Simulation summary

huntite-type GdFe₃(BO₃)₄; r2SCANh; bulk modulus K: 187 GPa
orthorhombic Ta₃N₅ (Cmcm, orthorhombic); OFR2 (remark: without LO-TO splitting); maximum zone-center phonon frequency (no LO-TO splitting): 886 cm^-1 [expt.: Ta3N5 (orthorhombic Ta3N5, Cmcm): highest zone-centre phonon 910 cm⁻¹ (film, 300 K, Raman spectroscopy)]